Calculated properties

compound	system	method	work function Φ [eV]	experimental value
face-centered cubic Rh	(111) facet, 8.8 Å film	r²SCAN	5.16	work function 5.6 eV ((111) face)